Relaxed structures from a DFT study of Ir on Ti's site in SrTiO3 (Pm-3m)

They can include metastable forms and reference structures, such as a clean host or a free molecule. Learned potentials proposed many of the starting structures, and made any amorphous part.

A periodic cell (IrO36Sr12Ti11, charge -1), relaxed in r2SCAN with forces of up to 0.30 eV/Å left:
60
Lattice="3.9067 7.8133 3.9067 3.9067 3.9067 -7.8133 -3.9067 7.8133 -3.9067" pbc="T T T"
Sr 3.901 7.811 -7.818
O 1.964 9.747 -7.811
Sr -0.007 11.715 -7.814
Sr 3.911 11.72 -7.808
O 1.935 13.675 -7.75
O 3.843 5.849 -5.852
O -0.003 5.875 -5.856
Ti 1.969 5.86 -5.854
O 1.94 7.818 -5.856
O 5.861 7.876 -5.855
O 0.009 9.775 -5.887
Ti 1.956 9.766 -5.864
O 3.903 9.787 -5.869
Ti 5.86 9.751 -5.859
Ti 1.946 13.67 -5.876
O 3.908 13.671 -5.857
Ti 5.858 13.673 -5.86
O 5.854 15.62 -5.861
O 3.897 17.562 -5.861
Ti -1.949 9.767 -5.845
O 1.943 11.714 -5.844
O 1.945 15.629 -5.837
O -1.936 9.764 -3.971
O 1.952 1.966 -3.91
O 1.931 5.873 -3.897
Sr 0 7.809 -3.914
Sr 3.905 7.817 -3.9
O 1.974 9.752 -3.916
O 5.863 9.788 -3.898
Sr 0.007 11.724 -3.906
Sr 3.908 11.724 -3.903
Sr 7.806 11.72 -3.912
O 1.955 13.66 -3.904
O 5.848 13.672 -3.91
Sr 3.901 15.62 -3.909
O 1.963 3.912 -1.971
Ti -1.955 5.876 -1.955
O -1.955 7.751 -1.96
O 1.964 7.808 -1.958
O 3.909 9.749 -1.956
Ir -1.954 9.767 -1.953
O 0.063 9.776 -1.962
Ti 1.937 9.764 -1.96
O 1.98 11.723 -1.965
O 0.008 13.691 -1.953
Ti 1.959 13.672 -1.96
O 1.961 15.623 -1.975
O 0.002 5.836 -1.946
Ti 1.949 5.859 -1.949
O 3.896 5.852 -1.926
Ti 5.853 9.765 -1.948
O 5.831 11.716 -1.941
O 1.941 5.878 -0.003
Sr 3.91 7.819 0.002
O 1.963 9.767 0.003
Sr 0.004 11.719 0.005
Sr 3.904 11.713 -0.005
O 1.949 13.65 -0.009
O 3.903 9.769 1.95
O 1.958 7.82 1.954

A periodic cell (IrO36Sr12Ti11, charge +1, atomic moments summing to 1.8 μB), relaxed in r2SCAN with forces of up to 0.16 eV/Å left:
60
Lattice="3.9067 7.8133 3.9067 3.9067 3.9067 -7.8133 -3.9067 7.8133 -3.9067" pbc="T T T"
O 1.952 7.814 -9.766
O 0.008 9.764 -9.764
O 1.97 5.855 -7.808
O 1.96 9.748 -7.809
Sr -0.007 11.711 -7.794
Sr 3.906 11.71 -7.801
O 1.936 13.681 -7.792
Sr 3.906 15.631 -7.799
Ti 1.886 5.859 -5.858
O 3.946 5.852 -5.85
O 1.973 7.799 -5.858
O 5.853 7.836 -5.861
Ti -1.955 9.767 -5.897
O -0.001 9.754 -5.866
Ti 1.95 9.761 -5.858
O 3.907 9.775 -5.852
Ti 5.845 9.793 -5.871
O 1.948 11.712 -5.851
O 3.907 13.673 -5.861
Ti 5.858 13.672 -5.86
O 1.971 3.914 -5.848
Ti 1.952 13.671 -5.823
O 1.957 15.64 -5.844
O 1.951 1.961 -3.898
Sr 0.005 3.904 -3.902
O 1.968 5.871 -3.915
Sr 0.004 7.805 -3.921
Sr 3.901 7.82 -3.893
O -1.937 9.758 -3.928
O 1.938 9.754 -3.899
O 5.861 9.786 -3.899
Sr 0.005 11.728 -3.927
Sr 3.9 11.721 -3.912
O 1.954 13.665 -3.915
Sr 3.899 15.625 -3.906
O 1.958 3.913 -1.963
O -0.002 5.851 -1.962
Ti 1.954 5.864 -1.956
O -1.947 7.79 -1.953
O 1.933 7.827 -1.956
Ir -1.954 9.766 -1.954
O -0.04 9.773 -1.964
Ti 2.019 9.766 -1.956
O 3.905 9.774 -1.954
Ti 5.895 9.769 -1.973
O 1.935 11.712 -1.966
O -0.009 13.675 -1.956
O 3.907 13.665 -1.953
O 1.948 15.612 -1.97
Ti -1.94 5.832 -1.943
O 3.906 5.872 -1.948
Ti 1.916 13.669 -1.934
Sr -0.001 3.915 -0.013
O 1.946 5.877 -0.006
Sr 3.912 7.813 -0.001
O 1.936 9.77 -0.006
O 1.951 13.654 -0.009
O 1.954 7.811 1.951
O 3.904 9.766 1.954
Sr 3.905 7.808 3.892

A periodic cell (IrO36Sr12Ti11, charge +3, atomic moments summing to 1.8 μB), relaxed in r2SCAN with forces of up to 0.22 eV/Å left:
60
Lattice="3.9067 7.8133 3.9067 3.9067 3.9067 -7.8133 -3.9067 7.8133 -3.9067" pbc="T T T"
O 0.013 9.778 -9.769
O 1.943 15.587 -9.771
O 1.958 13.665 -7.877
O 1.969 5.855 -7.812
Sr -0.004 7.816 -7.803
Sr 3.885 7.853 -7.834
O 1.943 9.782 -7.817
Sr -0.029 11.685 -7.784
Sr 3.931 15.658 -7.786
Ti -1.955 9.759 -5.953
O 1.973 3.907 -5.87
Ti 1.86 5.854 -5.86
O 3.967 5.866 -5.871
O 1.962 7.806 -5.868
Ti 1.949 9.766 -5.856
O 1.955 11.728 -5.872
O 0.016 13.68 -5.894
O 3.905 13.673 -5.884
Ti 5.859 13.672 -5.859
O 1.961 15.625 -5.886
O -1.962 7.814 -5.835
O -0.017 9.759 -5.828
O 3.908 9.757 -5.849
Ti 1.952 13.678 -5.767
Sr 0.014 3.908 -3.908
O -1.957 5.869 -3.895
O 1.991 5.854 -3.923
Sr 0.033 7.781 -3.931
Sr 3.871 7.845 -3.885
O 1.914 9.772 -3.891
O 5.862 9.756 -3.919
Sr 3.891 11.718 -3.906
Sr 0.027 11.754 -3.937
O 1.952 13.684 -3.906
O 1.954 17.568 -3.908
O -1.957 9.773 -3.846
O -1.951 3.913 -1.95
O -0.003 5.868 -1.965
Ti 1.956 5.859 -1.957
Ir -1.956 9.768 -1.956
Ti 2.044 9.771 -1.954
O 3.908 9.773 -1.959
Ti 5.909 9.767 -2.001
O -0.013 13.661 -1.951
O 0.001 1.952 -1.931
O 1.951 3.897 -1.943
Ti -1.939 5.797 -1.938
O 1.943 7.82 -1.946
O -1.943 7.852 -1.949
O -0.063 9.759 -1.941
O 1.932 11.719 -1.942
Ti 1.903 13.673 -1.906
O 3.904 13.665 -1.948
O 1.962 5.844 0.003
Sr 0.021 7.769 0.022
Sr 3.909 7.809 -0.01
O 1.935 9.77 -0.001
Ti 1.937 5.921 1.938
O 1.951 7.805 1.949
Sr 3.879 7.783 3.88

A periodic cell (IrO36Sr12Ti11, atomic moments summing to 0.9 μB), relaxed in r2SCAN with forces of up to 0.38 eV/Å left:
60
Lattice="3.9067 7.8133 3.9067 3.9067 3.9067 -7.8133 -3.9067 7.8133 -3.9067" pbc="T T T"
Ir 1.948 13.671 -9.769
Sr 3.892 7.815 -7.825
O 1.96 9.753 -7.806
Sr -0.011 11.723 -7.809
O 1.944 13.684 -7.793
Sr 3.92 15.632 -7.798
O 3.882 5.841 -5.87
O 0.004 5.886 -5.851
Ti 1.931 5.867 -5.856
O 1.957 7.821 -5.856
O 5.848 7.88 -5.856
Ti -1.95 9.774 -5.879
O -0.004 9.765 -5.868
Ti 1.956 9.772 -5.865
O 3.898 9.805 -5.852
Ti 5.857 9.76 -5.861
O 3.903 13.67 -5.874
Ti 5.859 13.674 -5.859
O 5.847 15.628 -5.856
O 3.897 17.575 -5.854
O 1.934 11.722 -5.848
Ti 1.947 13.677 -5.842
O 1.951 15.639 -5.847
O 1.946 1.963 -3.9
O 1.961 5.876 -3.911
Sr 0.004 7.815 -3.916
Sr 3.894 7.819 -3.895
O -1.942 9.768 -3.928
O 1.94 9.76 -3.903
O 5.867 9.797 -3.9
Sr 0.011 11.729 -3.917
Sr 3.905 11.724 -3.904
O 1.959 13.676 -3.915
O 5.852 13.672 -3.905
Sr 3.905 15.627 -3.909
O 1.972 3.915 -1.966
O 0.007 5.83 -1.962
Ti -1.954 5.869 -1.954
O -1.94 7.753 -1.956
O 1.948 7.817 -1.957
Ti 1.971 9.77 -1.958
O 3.899 9.753 -1.964
Ti 5.867 9.772 -1.963
O 1.981 11.732 -1.972
O 0.006 13.687 -1.96
O 1.952 15.626 -1.969
O 0.002 1.969 -1.942
Ti 1.947 5.864 -1.949
O 3.909 5.871 -1.948
O 0.02 9.797 -1.942
O 5.827 11.72 -1.938
Ti 1.942 13.679 -1.946
O 1.944 5.882 -0.008
Sr 0.009 7.81 0.009
Sr 3.906 7.816 -0.001
O 1.957 9.779 -0.003
Sr 3.902 11.721 -0.003
O 1.943 13.653 -0.01
O 1.964 7.831 1.949
Sr 3.898 7.815 3.898

A periodic cell (IrO36Sr12Ti11, charge +2, atomic moments summing to 2.7 μB), relaxed in r2SCAN with forces of up to 0.20 eV/Å left:
60
Lattice="3.9067 7.8133 3.9067 3.9067 3.9067 -7.8133 -3.9067 7.8133 -3.9067" pbc="T T T"
O 1.953 7.82 -9.764
O 0.008 9.778 -9.768
O 1.947 15.594 -9.768
O 1.962 5.858 -7.815
Sr -0.005 7.81 -7.807
Sr 3.884 7.833 -7.834
O 1.953 9.779 -7.819
Sr -0.024 11.702 -7.787
O 1.949 13.674 -7.845
O 1.969 3.905 -5.865
O 0.001 5.856 -5.855
Ti 1.879 5.855 -5.865
O 3.94 5.855 -5.863
O 1.968 7.806 -5.864
Ti -1.959 9.762 -5.93
O -0.007 9.76 -5.853
Ti 1.946 9.766 -5.855
O 3.91 9.759 -5.854
Ti 5.844 9.82 -5.875
O 1.954 11.727 -5.872
O 0.006 13.679 -5.868
O 3.907 13.672 -5.87
Ti 5.858 13.672 -5.86
O 1.96 15.627 -5.878
O -1.961 7.812 -5.842
Ti 1.956 13.677 -5.791
O -1.958 5.871 -3.898
O 1.968 5.856 -3.914
Sr 0.025 7.797 -3.928
Sr 3.879 7.829 -3.885
O -1.951 9.765 -3.875
O 1.938 9.769 -3.9
O 5.864 9.754 -3.916
Sr 0.022 11.736 -3.933
Sr 3.9 11.722 -3.904
Sr 7.786 11.709 -3.931
O 1.952 13.678 -3.907
O 1.954 17.574 -3.907
O -0.005 5.866 -1.96
Ti 1.958 5.859 -1.959
O -1.949 7.845 -1.953
Ir -1.952 9.766 -1.953
O -0.033 9.771 -1.951
O 3.905 9.77 -1.959
Ti 5.897 9.766 -1.99
O -0.009 13.661 -1.953
O -0.002 1.954 -1.944
O 1.952 3.899 -1.942
Ti -1.939 5.805 -1.939
O 1.939 7.82 -1.949
Ti 2.026 9.769 -1.95
O 1.937 11.721 -1.949
Ti 1.914 13.672 -1.917
O 1.953 5.846 0.006
Sr 0.02 7.793 0.018
Sr 3.909 7.815 -0.007
O 1.944 9.768 0
Sr 0.025 11.729 0.023
Sr 3.912 11.716 -0.003
O 1.952 7.806 1.95

A periodic cell (IrO36Sr12Ti11, charge +1, atomic moments summing to 1.8 μB), relaxed in r2SCAN with forces of up to 0.18 eV/Å left:
60
Lattice="3.9067 7.8133 3.9067 3.9067 3.9067 -7.8133 -3.9067 7.8133 -3.9067" pbc="T T T"
Ti 1.931 9.742 -9.76
O -0.031 9.858 -9.799
Ir 1.928 13.669 -9.769
O 1.833 7.817 -9.65
O 1.968 13.545 -7.863
Sr 3.869 7.821 -7.829
O 1.897 9.882 -7.818
Sr -0.039 11.71 -7.81
Sr 3.899 11.706 -7.811
Sr 3.899 15.631 -7.805
O 2.026 7.82 -5.966
O 2.02 15.621 -6
Ti 1.9 5.86 -5.875
O -0.02 5.972 -5.892
Ti -1.977 9.755 -5.929
Ti 1.932 9.771 -5.864
Ti 5.828 9.78 -5.884
O 3.88 9.885 -5.899
Ti 5.834 13.666 -5.875
O 3.858 5.722 -5.825
O -0.027 9.676 -5.814
O 1.834 11.735 -5.766
O 3.881 13.579 -5.849
Ti 1.922 13.682 -5.795
O -2.062 7.821 -5.717
O 5.716 7.836 -5.727
O 1.897 5.959 -3.905
Sr -0.003 7.804 -3.93
Sr 3.858 7.817 -3.896
O 1.963 9.667 -3.906
O -2.011 9.898 -3.856
O 5.805 9.885 -3.911
Sr -0.012 11.73 -3.927
Sr 3.888 11.72 -3.912
Sr 7.771 11.71 -3.924
O 5.86 13.565 -3.905
O 1.9 13.803 -3.916
Sr 3.891 15.627 -3.905
O 1.96 17.451 -3.897
O -1.849 7.79 -2.088
O 2.053 11.735 -2.066
O -0.019 2.052 -1.967
O 2.032 3.892 -2.048
Ti 1.922 5.856 -1.972
O 3.893 5.95 -2.001
Ti 1.958 9.765 -1.963
Ti 5.845 9.773 -1.997
O 0.002 9.905 -1.992
O -0.017 5.74 -1.916
O 3.877 9.654 -1.922
O -0.015 13.579 -1.923
Ti 1.913 13.666 -1.92
O 1.837 7.809 -1.847
O 5.716 11.706 -1.842
O 1.969 5.745 0.004
Sr 3.867 7.809 -0.013
O 1.907 9.884 0.001
Sr 3.881 11.717 -0.012
O 1.965 13.551 0.004
O 2.032 7.815 1.839

A periodic cell (IrO36Sr12Ti11, charge -1), relaxed in r2SCAN with forces of up to 0.34 eV/Å left:
60
Lattice="3.9067 7.8133 3.9067 3.9067 3.9067 -7.8133 -3.9067 7.8133 -3.9067" pbc="T T T"
Ti 1.939 9.783 -9.765
O 1.783 11.658 -9.709
O 1.976 5.929 -7.816
Sr 0.001 7.814 -7.809
O 1.94 9.682 -7.811
Sr -0.011 11.721 -7.812
Sr 3.905 11.719 -7.799
O 1.97 13.741 -7.747
O 2.099 3.906 -5.914
O -1.783 7.808 -5.94
O 3.908 9.618 -5.897
Ti 1.955 9.772 -5.861
O 0.014 9.938 -5.854
O 2.113 11.717 -5.904
O -0.007 13.503 -5.864
Ti 1.943 13.678 -5.877
Ti 5.856 13.674 -5.855
O 3.899 17.396 -5.883
Ti 1.971 5.872 -5.85
O 3.845 6.023 -5.816
O 1.781 7.819 -5.79
Ti -1.953 9.767 -5.844
O 5.7 11.73 -5.795
O 3.915 13.842 -5.828
O 1.786 15.631 -5.777
O -1.968 9.701 -3.973
O 1.985 2.029 -3.913
O 1.906 5.805 -3.896
O -1.93 5.904 -3.914
Sr -0.009 7.802 -3.911
Sr 3.915 7.833 -3.905
O 5.843 9.72 -3.899
O 2.009 9.821 -3.916
Sr 0.01 11.718 -3.905
Sr 3.909 11.722 -3.898
Sr 7.802 11.722 -3.904
O 1.93 13.598 -3.903
O -1.785 3.9 -2.02
O 2.133 7.806 -2.022
O 0.066 9.602 -1.994
Ir -1.951 9.766 -1.955
Ti 1.937 9.758 -1.957
O -1.781 11.783 -2.009
O 3.905 13.524 -1.975
Ti 1.96 13.672 -1.961
O 1.8 3.912 -1.906
Ti 1.944 5.861 -1.947
O 0.003 6.011 -1.919
Ti 5.851 9.77 -1.945
O 3.913 9.918 -1.928
O 1.815 11.72 -1.901
O 0.009 13.854 -1.931
Sr -0.004 3.906 -0.004
O 1.972 5.946 -0.004
Sr 3.905 7.818 0.004
O 1.935 9.697 0.003
Sr 0.011 11.72 -0.002
Sr 3.906 11.716 -0.006
O 3.909 9.603 1.921
Ti 1.962 5.845 1.956

A periodic cell (IrO78Sr26Ti25, charge -1), relaxed in r2SCAN with forces of up to 0.11 eV/Å left:
130
Lattice="11.72 3.9067 0 0 11.72 -3.9067 3.9067 0 11.72" pbc="T T T"
O 1.95 7.815 -1.965
O 3.912 9.746 -1.957
O 7.814 9.748 -1.954
Ti 1.947 9.783 -1.955
Ti 5.855 9.769 -1.954
Ti 9.762 9.767 -1.957
O 11.717 9.762 -1.953
O 1.951 11.668 -1.957
O 5.873 11.708 -1.955
O 7.812 13.658 -1.953
Ti 9.758 13.677 -1.954
O 11.708 13.655 -1.953
O 9.757 11.715 -1.949
O 1.956 1.953 -0.053
Sr 3.906 3.907 0.001
Sr 7.815 3.908 0.008
Sr 11.719 3.906 0
O 1.952 5.877 -0.005
O 5.856 5.857 -0.003
O 9.751 5.861 -0.012
Sr 3.899 7.815 0
Sr 7.816 7.808 0.002
Sr 11.721 7.816 -0.001
O 1.953 9.75 0.005
O 5.86 9.766 -0.002
O 9.766 9.766 0.001
Sr 3.906 11.716 -0.001
Sr 7.812 11.725 -0.003
Sr 11.725 11.719 0
O 9.771 13.676 0.003
Ti 9.782 5.861 1.95
O 5.87 7.818 1.947
Ti 1.953 9.758 1.95
O 5.857 11.72 1.949
O 11.72 13.676 1.949
Ir 1.954 1.953 1.953
O 3.961 1.954 1.954
Ti 5.846 1.951 1.957
O 5.879 3.912 1.952
O 9.748 3.9 1.954
O 1.954 3.959 1.957
Ti 1.956 5.845 1.954
O 3.918 5.879 1.951
Ti 5.869 5.857 1.953
O 7.815 5.874 1.951
O 11.667 5.86 1.953
O 1.955 7.812 1.966
O 9.755 7.824 1.954
O 3.909 9.77 1.952
Ti 5.865 9.764 1.955
O 7.813 9.784 1.953
Ti 9.773 9.764 1.953
O 11.713 9.788 1.956
O 9.758 11.725 1.954
Ti 9.765 13.673 1.958
O 13.674 15.616 1.971
O 5.878 1.952 3.917
Sr 3.909 3.908 3.906
Sr 7.812 3.905 3.898
Sr 11.72 3.906 3.906
O 5.858 5.857 3.905
O 9.747 5.861 3.914
Sr 3.904 7.81 3.902
Sr 7.814 7.811 3.899
Sr 11.719 7.813 3.907
O 5.86 9.759 3.902
O 9.767 9.767 3.908
O 13.672 9.781 3.917
Sr 3.906 11.729 3.906
Sr 7.81 11.728 3.906
Sr 11.726 11.719 3.905
O 9.785 13.675 3.906
O 13.678 13.663 3.911
O 1.951 1.953 3.959
Ti 13.672 5.856 5.842
O 5.859 7.813 5.84
O 5.861 11.714 5.84
O 3.912 1.954 5.873
Ti 5.856 1.953 5.868
O 7.817 1.96 5.871
O 5.857 3.91 5.854
O 9.765 3.908 5.858
O 3.906 5.858 5.862
Ti 5.861 5.864 5.86
O 7.808 5.859 5.868
Ti 9.767 5.858 5.855
O 11.709 5.861 5.875
O 9.764 7.814 5.859
O 13.673 7.82 5.88
O 3.907 9.768 5.857
Ti 5.859 9.773 5.864
O 7.815 9.767 5.859
Ti 9.766 9.765 5.86
O 11.718 9.764 5.861
Ti 13.675 9.76 5.857
O 9.767 11.718 5.86
O 13.674 11.721 5.879
Ti 9.763 13.675 5.864
O 11.724 13.675 5.852
Ti 13.672 13.671 5.858
O 5.868 1.954 7.815
Sr 3.908 3.897 7.814
Sr 7.806 3.903 7.817
Sr 11.725 3.912 7.81
O 5.855 5.871 7.809
O 9.746 5.859 7.814
O 13.665 5.858 7.811
Sr 3.909 7.818 7.817
Sr 7.806 7.813 7.816
Sr 11.723 7.803 7.812
O 5.86 9.751 7.802
O 9.766 9.764 7.811
O 13.674 9.774 7.817
Sr 7.813 11.72 7.814
Sr 11.72 11.723 7.818
O 9.785 13.672 7.806
O 13.675 13.677 7.813
O 5.859 3.918 9.748
O 3.902 1.952 9.753
Ti 5.862 1.957 9.784
O 7.823 1.953 9.75
O 9.766 3.906 9.769
O 13.677 3.904 9.771
Ti 5.858 5.87 9.772
O 7.812 5.858 9.772
Ti 9.767 5.861 9.764
O 11.716 5.853 9.756
Ti 13.678 5.859 9.757
O 9.775 7.809 9.767
O 13.676 7.812 9.769

A periodic cell (IrO78Sr26Ti25, charge +1, atomic moments summing to 1.8 μB), relaxed in r2SCAN:
130
Lattice="11.72 3.9067 0 0 11.72 -3.9067 3.9067 0 11.72" pbc="T T T"
O 0.001 5.867 -1.955
O 1.955 7.829 -1.965
O 5.866 7.82 -1.952
Ti 1.965 9.744 -1.953
O 3.904 9.77 -1.953
Ti 5.862 9.771 -1.955
O 7.81 9.782 -1.953
Ti 9.767 9.77 -1.96
O 1.955 11.702 -1.953
O 5.837 11.734 -1.953
O 7.799 13.685 -1.954
Ti 9.801 13.674 -1.954
O 11.721 13.676 -1.953
O 9.761 11.73 -1.948
O 1.954 1.953 -0.021
O 5.832 1.955 0.009
Sr 3.913 3.922 -0.022
Sr 7.812 3.905 -0.021
O 1.954 5.88 -0.007
O 5.863 5.854 0.002
O 9.792 5.859 0.008
Sr 3.909 7.819 0
Sr 7.803 7.824 -0.009
Sr 11.708 7.833 -0.02
O 1.951 9.748 0.007
O 5.86 9.771 -0.001
O 9.769 9.761 0.001
Sr 3.918 11.699 0.019
Sr 7.825 11.709 0.009
Sr 11.716 11.717 0.001
O 9.763 13.679 -0.002
Ti 5.928 1.954 1.948
O 5.866 7.803 1.948
Ir 1.953 1.954 1.953
O 3.859 1.956 1.954
O 1.952 3.925 1.951
O 5.836 3.898 1.952
O 9.788 3.914 1.955
O 7.827 5.847 1.953
Ti 1.938 5.885 1.955
O 3.905 5.859 1.952
Ti 5.822 5.858 1.954
Ti 9.698 5.855 1.957
O 11.767 5.857 1.953
O 1.95 7.799 1.966
O 9.79 7.798 1.953
Ti 1.95 9.775 1.955
O 3.905 9.759 1.956
Ti 5.861 9.761 1.959
O 7.817 9.751 1.953
Ti 9.766 9.761 1.955
O 11.723 9.763 1.953
O 5.863 11.716 1.953
O 9.762 11.714 1.954
Ti 9.763 13.671 1.956
O 11.716 13.666 1.951
O 13.671 15.616 1.969
O 1.953 1.953 3.927
O 5.836 1.953 3.899
Sr 3.913 3.922 3.928
Sr 7.813 3.907 3.928
Sr 11.712 3.891 3.929
O 5.863 5.851 3.899
O 9.794 5.858 3.897
Sr 3.905 7.821 3.914
Sr 7.804 7.82 3.918
Sr 11.708 7.829 3.927
O 5.862 9.758 3.901
O 9.77 9.761 3.906
O 13.674 9.774 3.914
Sr 3.907 11.713 3.907
Sr 7.814 11.715 3.902
Sr 11.716 11.723 3.914
O 9.763 13.674 3.907
O 13.666 13.661 3.914
O 7.822 5.857 5.848
O 5.862 7.811 5.843
O 5.859 11.716 5.841
O 3.904 1.947 5.861
Ti 5.856 1.95 5.85
O 7.807 1.953 5.852
O 5.858 3.903 5.859
O 9.77 3.905 5.86
O 3.911 5.859 5.857
Ti 5.865 5.865 5.86
Ti 9.772 5.86 5.862
O 11.726 5.858 5.861
Ti 13.674 5.862 5.886
O 9.771 7.812 5.859
O 13.676 7.817 5.879
O 3.903 9.769 5.862
Ti 5.859 9.769 5.864
O 7.814 9.766 5.859
Ti 9.767 9.765 5.86
O 11.72 9.766 5.861
Ti 13.676 9.764 5.857
O 9.761 11.721 5.86
O 13.672 11.724 5.875
Ti 9.758 13.674 5.858
O 11.711 13.678 5.871
Ti 13.668 13.67 5.859
O 5.86 1.953 7.818
Sr 3.91 3.913 7.812
Sr 7.813 3.911 7.807
Sr 11.718 3.904 7.821
O 5.868 5.875 7.806
O 9.769 5.861 7.813
O 13.674 5.859 7.809
Sr 3.909 7.807 7.806
Sr 7.817 7.81 7.808
Sr 11.72 7.817 7.818
O 5.859 9.759 7.806
O 9.765 9.771 7.814
O 13.673 9.775 7.818
Sr 3.9 11.703 7.792
Sr 7.825 11.702 7.793
Sr 11.73 11.713 7.8
O 13.67 13.683 7.821
Ti 5.859 1.952 9.74
O 3.91 1.958 9.765
O 7.806 1.957 9.764
O 5.861 3.919 9.751
O 9.762 3.909 9.768
O 13.677 3.911 9.767
Ti 5.862 5.854 9.768
O 7.817 5.869 9.771
Ti 9.77 5.864 9.767
O 11.726 5.86 9.776
Ti 13.679 5.861 9.776
O 13.672 7.817 9.766

A periodic cell (IrO78Sr26Ti25, charge +3, atomic moments summing to 1.8 μB), relaxed in r2SCAN:
130
Lattice="11.72 3.9067 0 0 11.72 -3.9067 3.9067 0 11.72" pbc="T T T"
O 1.945 7.818 -1.957
Ti 1.957 9.69 -1.96
O 3.894 9.78 -1.96
Ti 5.858 9.772 -1.964
O 7.805 9.776 -1.964
Ti 9.761 9.767 -1.972
O 5.84 11.731 -1.963
O 9.763 11.727 -1.965
O 1.946 11.751 -1.962
O 7.798 13.68 -1.965
Ti 9.791 13.674 -1.968
O 11.717 13.69 -1.962
O 1.945 1.953 0.023
O 5.838 1.956 -0.004
Sr 3.913 3.925 -0.036
Sr 7.8 3.905 -0.025
O 1.947 5.845 -0.005
O 5.855 5.859 -0.006
O 9.775 5.86 -0.001
Sr 3.908 7.815 -0.011
Sr 7.791 7.825 -0.015
Sr 11.688 7.835 -0.03
O 1.944 9.778 -0.013
O 5.855 9.769 -0.009
O 9.759 9.765 -0.01
Sr 3.923 11.692 0.01
Sr 7.821 11.707 -0.006
Sr 11.701 11.719 -0.011
O 9.754 13.674 -0.013
Ir 1.946 1.953 1.945
O 3.869 1.954 1.944
Ti 5.925 1.954 1.932
O 1.946 3.874 1.945
O 5.839 3.901 1.945
O 9.771 3.912 1.944
O 3.892 5.847 1.943
Ti 1.929 5.932 1.941
Ti 5.81 5.859 1.948
O 7.811 5.852 1.945
O 11.745 5.858 1.946
O 1.942 7.806 1.938
O 5.848 7.806 1.944
O 9.773 7.802 1.945
O 11.718 9.748 1.94
Ti 1.942 9.801 1.944
O 3.896 9.763 1.943
O 7.807 9.757 1.945
Ti 9.755 9.759 1.944
O 5.85 11.718 1.945
O 9.763 11.713 1.945
Ti 9.757 13.669 1.944
O 11.712 13.671 1.94
Ti 9.679 5.856 1.954
Ti 5.854 9.763 1.951
O 1.948 1.951 3.869
O 5.842 1.952 3.89
Sr 3.913 3.93 3.921
Sr 7.806 3.906 3.912
Sr 11.694 3.888 3.92
O 1.946 5.849 3.887
O 5.855 5.858 3.895
O 9.773 5.858 3.893
Sr 3.901 7.827 3.909
Sr 7.793 7.82 3.909
Sr 11.692 7.838 3.92
O 5.854 9.768 3.902
O 9.761 9.763 3.897
Sr 3.9 11.703 3.899
Sr 7.814 11.707 3.888
Sr 11.705 11.731 3.905
O 9.751 13.673 3.898
O 13.661 13.676 3.892
O 1.948 0.006 5.842
O 3.895 1.949 5.84
Ti 5.853 1.948 5.815
O 7.8 1.949 5.848
O 3.901 5.859 5.847
O 7.811 5.858 5.847
O 11.723 5.858 5.841
O 9.761 7.812 5.85
O 13.67 7.807 5.839
O 11.713 9.765 5.849
Ti 13.665 9.77 5.843
O 9.756 11.721 5.85
O 13.666 11.72 5.845
Ti 9.752 13.674 5.847
Ti 13.661 13.673 5.848
O 5.85 3.902 5.851
O 9.761 3.905 5.85
Ti 5.857 5.861 5.852
Ti 9.762 5.86 5.853
Ti 13.666 5.872 5.924
O 5.853 7.813 5.857
O 3.897 9.768 5.853
Ti 5.853 9.762 5.858
O 7.805 9.767 5.853
Ti 9.759 9.765 5.852
O 5.851 11.725 5.866
O 11.707 13.678 5.855
O 5.844 1.95 7.81
Sr 3.897 3.92 7.798
Sr 7.813 3.911 7.791
Sr 11.705 3.904 7.816
O 5.856 5.856 7.808
O 9.767 5.861 7.803
O 13.674 5.862 7.8
Sr 3.896 7.802 7.792
Sr 7.812 7.801 7.798
Sr 11.708 7.824 7.812
O 5.852 9.778 7.814
O 9.758 9.769 7.804
O 13.668 9.764 7.799
Sr 7.825 11.693 7.781
Sr 11.723 11.714 7.791
O 13.662 13.677 7.805
Sr 15.603 15.601 7.781
Ti 5.852 1.938 9.682
O 3.904 1.955 9.773
O 7.795 1.955 9.769
O 5.851 3.899 9.77
O 9.756 3.908 9.758
O 13.669 3.911 9.755
Ti 5.855 5.822 9.756
O 7.806 5.863 9.759
Ti 9.761 5.865 9.759
O 11.72 5.862 9.763
Ti 13.669 5.861 9.789
O 9.758 7.819 9.758
O 13.669 7.814 9.757
O 15.623 9.769 9.757
